Calculations on Tc3Co in P63/mmc with r²SCAN yield a modulus of elasticity in shear of 155 GPa and a Young's modulus E of 397 GPa.
With r²SCAN, we obtain for CrRu₃ in P6₃/mmc, #194 a modulus of elasticity in shear of 147 GPa and a Young's modulus E of 366 GPa.
With r²SCAN+rVV10, we obtain for Rb₄P₂Se₉ in C2/c, #15 a modulus of elasticity in shear of 8 GPa and a Young's modulus E of 21 GPa.
With r²SCAN+rVV10, we obtain for Ca₃Al₂Si₃O₁₂ in Ia3̄d, #230 a modulus of elasticity in shear of 110 GPa and a Young's modulus E of 274 GPa. As measured, it has a shear modulus of 108.9 GPa (cubic garnet, single crystal, Brillouin spectroscopy).
With r²SCAN, we obtain for InAlSb2 in P-4m2 a modulus of elasticity in shear of 27 GPa and a Young's modulus E of 69 GPa.
Calculations on Sr₁₄Sn₃As₁₂ in R3, #146 with r²SCAN+rVV10 yield a modulus of elasticity in shear of 27 GPa and a Young's modulus E of 66 GPa.
With r²SCAN+U, we obtain for MnVO₃-II a modulus of elasticity in shear of 97 GPa and a Young's modulus E of 250 GPa.
Calculations on Ba₃P₄ in Fdd2, #43 with r²SCAN+rVV10 yield a modulus of elasticity in shear of 21 GPa and a Young's modulus E of 54 GPa.
With r²SCAN+U, we obtain for BaV13O18 in P-1 a modulus of elasticity in shear of 82 GPa and a Young's modulus E of 209 GPa.
Calculations on MgRu4Si3 in P4/mmm with r²SCAN yield a modulus of elasticity in shear of 125 GPa and a Young's modulus E of 320 GPa.
With r²SCAN, we obtain for K2GeAs2 in Ibam a modulus of elasticity in shear of 11 GPa and a Young's modulus E of 28 GPa.
With r²SCAN, we obtain for ScNiAl₂ in Cmcm, #63 a modulus of elasticity in shear of 73 GPa and a Young's modulus E of 180 GPa.
Calculations on NiCrTe₄ in C2/m, #12 with r²SCAN yield a modulus of elasticity in shear of 10 GPa and a Young's modulus E of 27 GPa.
With r²SCAN, we obtain for ScZrSn in P4/nmm, #129 a modulus of elasticity in shear of 35 GPa and a Young's modulus E of 93 GPa.
Calculations on orthorhombic zinc tin nitride in Pna2₁, #33 with r²SCAN yield a modulus of elasticity in shear of 70 GPa and a Young's modulus E of 183 GPa.
Calculations on Sc₉In₃O₂ in P3̄m1, #164 with r²SCAN yield a modulus of elasticity in shear of 56 GPa and a Young's modulus E of 138 GPa.
Calculations on La₁₀Bi₈O₂₇ in P1, #1 with r²SCAN yield a modulus of elasticity in shear of 29 GPa and a Young's modulus E of 75 GPa.
With r²SCAN, we obtain for Zn₂GeTe₄ in I4̄, #82 a modulus of elasticity in shear of 21 GPa and a Young's modulus E of 53 GPa.
Calculations on ThMg4Rh2 in P42/mnm with r²SCAN yield a modulus of elasticity in shear of 31 GPa and a Young's modulus E of 82 GPa.
With r²SCAN, we obtain for LaY₂Mg₂ in Cmcm, #63 a modulus of elasticity in shear of 19 GPa and a Young's modulus E of 49 GPa.
With r²SCAN+rVV10, we obtain for AgSbS₁₆F₆ in C2/c, #15 a modulus of elasticity in shear of 7 GPa and a Young's modulus E of 18 GPa.
With r²SCAN, we obtain for Na₈Si₇O₁₈ in R3̄c, #167 a modulus of elasticity in shear of 70 GPa and a Young's modulus E of 178 GPa.
Calculations on Sc₂GeTe₄ in C2/m, #12 with r²SCAN+rVV10 yield a modulus of elasticity in shear of 29 GPa and a Young's modulus E of 69 GPa.
With r²SCAN, we obtain for Mg₃Ga₂Se₆ in C2, #5 a modulus of elasticity in shear of 18 GPa and a Young's modulus E of 48 GPa.
Calculations on YSc₂O₄ in Pm, #6 with r²SCAN yield a modulus of elasticity in shear of 95 GPa and a Young's modulus E of 240 GPa.
Calculations on Sr3BiO6 in R-3 with r²SCAN yield a modulus of elasticity in shear of 26 GPa and a Young's modulus E of 71 GPa.
Calculations on Sr₅Mo₂N₇ in P1̄, #2 with r²SCAN yield a modulus of elasticity in shear of 35 GPa and a Young's modulus E of 90 GPa.
Calculations on Ag₄(SO₄)Te in P2₁3, #198 with r²SCAN+rVV10 yield a modulus of elasticity in shear of 17 GPa and a Young's modulus E of 46 GPa.
With r²SCAN, we obtain for RbKP₃ in Fmmm, #69 a modulus of elasticity in shear of 10 GPa and a Young's modulus E of 24 GPa.
With r²SCAN, we obtain for BaMg2P2 in P-3m1 a modulus of elasticity in shear of 41 GPa and a Young's modulus E of 98 GPa.
Calculations on Y₄Bi₃Te in I4/mmm, #139 with r²SCAN yield a modulus of elasticity in shear of 37 GPa and a Young's modulus E of 93 GPa.
With r²SCAN+rVV10, we obtain for MgHgGe2P4 in I-4 a modulus of elasticity in shear of 37 GPa and a Young's modulus E of 96 GPa.